Computed values

With PBEsol, we obtain for monoclinic ScOF in P21/c (+1% biaxial strain in the (001) plane) a volume per atom of 11 Å^3/atom. In the lab, unstrained ScOF (P21/c) shows a volume of 11.46 Å³/atom (diffraction). With MACE-MPA-0 (machine-learned potential), we obtain for Ag₂Cr₂TiSe₆ in P3̄1m, No. 162 a volume per atom of 21 Å^3/atom. Calculations on Pb₃Mg₃Se₂Te₄ in Cm, No. 8 with HSE12s yield a calculated energy band gap of 1.7 eV. Calculations on Ag₃Cu₂F₇ in I4/mmm, No. 139 (at a pressure of 16 GPa) with PBEsol yield a R(589 nm) of 11.78 %, a n at 589 nm of 0.812, an absorption index k at 589 nm of 0.631, a n at 193 nm of 1.652 and an absorption index k at 193 nm of 0.438. With LDA, we obtain for Co3Zn4 in R-3m (on the lattice of Ir3Zn4) a calculated energy band gap of 0.0 eV. Calculations on Ba₂FePbO₆ in Fm3̄m, No. 225 (at a pressure of 9 GPa) with LDA+U+SOC (remark: not the ground state) yield a calculated energy band gap of 0.0 eV. With PET-OMAD-S (machine-learned potential), we obtain for Mg₂Hg₂ZnTe₅ in R3m, No. 160 (R3m atomic arrangement with 12% mixed pairs) an ω_max(Γ) of the simulation cell of 270.2 cm^-1 and a ΔE relative to the R3m ordered structure (25% unlike pairs) of -0.249 meV per atom. Calculations on tin monoselenide in Pm3̄m, No. 221 with HSE06 yield a formation energy per atom of -0.1 eV per atom. Experimentally, SnSe (Pnma) has a formation enthalpy of -86.4 kJ/mol, or -0.448 eV/atom. With PET-OMat-S (machine-learned potential), we obtain for WCoFe6 in Fmmm a K0 of 84 GPa. Calculations on BaHSI in P6₃mc, No. 186 with HSE06 yield a formation energy per atom of -1.5 eV per atom. With PET-OMat-S (machine-learned potential), we obtain for Pd₃In₇ in Im3̄m, No. 229 a volume per atom of 22 Å^3/atom. Calculations on TaVP2O10 in P4mm (at 6 GPa) with HSE06 yield a strong-absorption onset (α = 10 μm⁻¹) of 3.694 eV, a R(589 nm) of 11.14 %, a n at 589 nm of 2.002, an absorption index k at 589 nm of 0.000, a n at 193 nm of 2.033 and an absorption index k at 193 nm of 0.343. With PBEsol, we obtain for RaSrSTe in R3m, No. 160 (fixed BaSrSTe cell) an elastic stiffness coefficient c13 of 37.76 GPa, an elastic stiffness coefficient c33 of 68.77 GPa, an elastic stiffness coefficient c44 of 37.47 GPa, a Poisson's ratio νH in the Hill approximation of 0.284, a vL (polycrystal) of 3.668 km/s and a transverse acoustic velocity vT in polycrystalline form of 2.014 km/s. Calculations on WPbS2Se2 in P3m1 with LDA yield a D(E) averaged from about 0.2 eV below to about 0.2 eV above EF of 0.356 states/eV per atom. With HSEsol, we obtain for Mg₃PdAu₅Zn₃ in Imm2, No. 44 (uniaxial strain ε = +1% along [100]) a D(E) averaged from about 0.4 eV below to about 0.4 eV above EF of 0.224 states/eV per atom. Calculations on delta-TiH2 in Fm-3m with LDA (remark: doubtful: the cells may differ in a second way, such as a distortion that only some of them made, so their differences needn't come from the stated change; without LO-TO splitting) yield a top zone-centre optical mode of 1344 cm^-1. Calculations on CaPb₂Te₃ in I4/mmm, No. 139 with SevenNet-l3i5 (machine-learned potential) yield a volume per atom of 35 Å^3/atom. Calculations on OsGa₂ in Fddd, No. 70 with PET-OMAD-S (machine-learned potential) yield a formation energy per atom of -0.2 eV per atom. Calculations on CSe2 in P42/mnm (at 1 GPa) with HSE06+D3 yield a calculated lowest direct band-gap energy E_dir of 2.804 eV and an enthalpy with the R3̄c phase taken as zero of 12.58 meV per atom. Calculations on PuTl₃ in Pm3̄m, No. 221 with PBEsol+SOC yield a D(E) averaged from about 0.4 eV below to about 0.4 eV above EF of 1.499 states/eV per atom, a largest local magnetic moment (spin contribution) of 5.055 μB and a maximum absolute local orbital moment of 2.527 μB. Calculations on TiAl₂ in Pmmn, No. 59 ((001) plane strained biaxially by -0.75%) with PBEsol yield a calculated energy band gap of 0.0 eV. Calculations on RbKH₂I₄ in I422, No. 97 (uniaxial strain ε = +3% along [100]) with SevenNet-l3i5+D3(BJ) (machine-learned potential) yield a volume per atom of 35 Å^3/atom. With SOGGA11, we obtain for Hf₂MoSiC₄ in P3m1, No. 156 (P3m1 atomic arrangement with 20% mixed pairs) a D(E) averaged from about 0.4 eV below to about 0.4 eV above EF of 0.377 states/eV per atom. Calculations on Al₃B₄N₆As in R3m, No. 160 with r2SCAN yield a volume per atom of 9 Å^3/atom. With r²SCAN+D3(BJ)-ATM, we obtain for Hf₃Ru₄Zn in R3̄m, No. 166 (biaxially strained by +3% in the (0001) plane, cell otherwise fixed) a D(E) averaged from about 0.2 eV below to about 0.2 eV above EF of 0.483 states/eV per atom, an E_strain of 39.40 meV per atom and a mean in-plane stress σ∥ (positive = tensile) of 12.39 GPa. With r2SCAN, we obtain for RbLaSe₂ in R3̄m, No. 166 a θD^el of 213.4 K. Calculations on CuIn₂BiSe₂ in I4̄m2, No. 119 with PET-MAD-S 1.6 (machine-learned potential) yield an elastic stiffness coefficient c44 of 25.74 GPa, a Poisson's ratio νH in the Hill approximation of 0.331, a vL (polycrystal) of 3.412 km/s, a transverse acoustic velocity vT in polycrystalline form of 1.717 km/s and a θD^el of 187.1 K. With HSEsol, we obtain for scheelite-type PbWO4 in I41/a (+0.5% uniaxial strain along [001]) a calculated lowest direct band-gap energy E_dir of 4.562 eV. Experiment gives unstrained PbWO4 (I41/a) an optical gap of 4.3 eV (exciton peak from polarized reflectivity). Calculations on CsPbCoH₆ in Cm, No. 8 with r2SCAN yield a volume per atom of 14 Å^3/atom. Calculations on PbGe₁₄Si in P3m1, No. 156 with HSE06 (remark: doubtful: it includes the strain energy of another functional's geometry) yield a formation energy per atom of 0.1 eV per atom. Calculations on Cr3W6Ta2 in C2/m with r2SCAN yield a mass density of 16.14 g/cm³, a mean nearest-neighbour (NN) spacing of 2.652 angstrom, a cell length a of 28.11 angstrom, a unit cell dimension b of 4.363 angstrom, a c-axis length of 2.727 angstrom and a β (conventional cell) of 94.07 degrees. Calculations on Nb4Ru5Cu in C2/m with HSE06 yield a D(E) averaged from about 0.2 eV below to about 0.2 eV above EF of 0.293 states/eV per atom.